orthorhombic GePt, (100)-oriented surface, slab thickness = 5.7 Å | GGA-PBEsol | calculated VBM–CBM gap: 0.0 eV [experiment: bulk GePt (Pnma): band gap 0 eV (a metal, no gap)]
InTe in P63/mmc, sheet, 2 layers | DFT-LDA | calculated VBM–CBM gap: 0.9 eV [experiment: InTe (P63/mmc): band gap 1.8 eV (film, 2 layers, scanning tunnelling spectroscopy)]